In experiments on LiCrO2 (R-3m), the ordered moment is 2.68 μB (for Cr, neutron diffraction). According to hybrid DFT (HSE06), LiCrO₂ (lithium chromium oxide) (C2/m, monoclinic) has a largest on-site spin moment of 2.845 Bohr magnetons.
According to DFT (LDA), Ga₃Al₃P₅As (Pmm2, orthorhombic) (uniaxially strained by +0.5% along [100]) has a calculated Eg^dir of 1.421 eV.
According to DFT-PBE, TiCoNi₂ (Amm2, orthorhombic) has an E_form of -0.4 eV atom⁻¹.
According to DFT-PBE, CdVO₂S (P4/mmm, tetragonal) has an E_form of -1.4 eV atom⁻¹.